How well do first-principles methods describe SrPt2Cd4 (P42/mnm)?

### Lattice constant a
| source | value | notes |
|---|---|---|
| lab | 8.235 Å | 293 K, diffraction |
| r²SCAN | 8.266 Å | calculated |

### Volume
| source | value | notes |
|---|---|---|
| lab | 21.71 Å³/atom | 293 K, diffraction |
| r²SCAN | 21.93 Å³/atom | calculated |
| r²SCAN+rVV10 | 21.53 Å³/atom | calculated |

### Lattice constant c
| source | value | notes |
|---|---|---|
| lab | 4.482 Å | 293 K, diffraction |
| r²SCAN | 4.484 Å | calculated |